hafnium tungsten carbide Hf₄WC₅ [No. 166], +2.4% uniaxial strain along [0001] by DFT (PBEsol) -> average strain perpendicular to the loading direction -0.537 %
Br₂O₁₁Te₆ [No. 63], +3% shear strain between [001] and [010] by MS2 -> calculated minimum direct band gap 2.792 eV
MoRe₃S₅Se₃ [No. 6] by AM05 -> DOS near E_F (about ±0.4 eV) 0.370 states/eV per atom
intermetallic Mo₃IrCuAl₃ [No. 156], -1% biaxial strain in the (0001) plane by PET-MAD-S 1.6 (machine-learned potential) -> E(ε) − E(0) 3.154 meV/atom, direction-averaged in-plane stress σ_ip (positive for tension) -3.288 GPa
lithium chromium iron oxide LiCr₃Fe₂O₈ [No. 160] by r2SCAN meta-GGA -> highest spin magnetic moment among all atomic sites 4.100 μB
CaO₁₂Sn₂SrZr₄ [No. 139] by MACE-MPA-0 (machine-learned potential) -> lowest zone-centre optic mode frequency (negative when imaginary) -161.3 cm-1
intermetallic HfOs [No. 221] by rev-vdW-DF2 -> DOS near E_F (about ±0.2 eV) 0.140 states/eV per atom
niobium tungsten oxide NbWO₄ [No. 65], -2.4% uniaxial strain along [100], other dimensions held by DFT (PBEsol) (remark: doubtful: the average over energy may be far from the value at the Fermi level itself, and can even change the other way) -> DOS near E_F (about ±0.2 eV) 0.456 states/eV per atom
intermetallic MgAu₂Al [No. 194], -1% uniaxial strain along [0001] by DFT (PBE) (remark: doubtful) -> E(ε) − E(0) 0.876 meV/atom
Co3Cu [P-3m1], +0.75% biaxial strain in the (11-20) plane by PET-OMat-S (machine-learned potential) -> average volume per atom 11.2 A^3/atom
B1 CHf by r2SCAN+rVV10 -> average volume per atom 12.4 A^3/atom
silver bismuth sulfide AgBiS₂ [No. 38] by PET-OMat-S (machine-learned potential) -> average volume per atom 23.5 A^3/atom; vs experimental value: AgBiS2 (P-3m1): volume 22.79 Å³/atom (diffraction)
ZrTiSe4 [P21/m] by RPBE (remark: doubtful: it includes the strain energy of another functional's geometry) -> ΔH_f -1.00 eV/atom
hafnium zirconium titanium silicide HfZrTi₂Si₄ [No. 6] by MACE-MPA-0 (machine-learned potential) -> Voigt–Reuss–Hill shear modulus 95.30 GPa, Young's modulus E in the Hill approximation 237.3 GPa, ν_H 0.245, isotropic aggregate V_P 6.782 km/s, speed of sound (shear waves, polycrystal) 3.941 km/s, Debye temperature derived from elastic moduli 514.9 K
niobium tungsten selenide NbW₃Se₈ [No. 25], -3% uniaxial strain along [100], other dimensions held by GFN1-xTB (tight binding) -> DOS near E_F (about ±0.4 eV) 0.306 states/eV per atom, E(ε) − E(0) 8.407 meV/atom, uniaxial stress (tension positive) -4.967 GPa
CrMnPBi [P3m1] by PET-OMat-S (machine-learned potential) (remark: without LO-TO splitting) -> highest optical phonon frequency at Γ 327 cm-1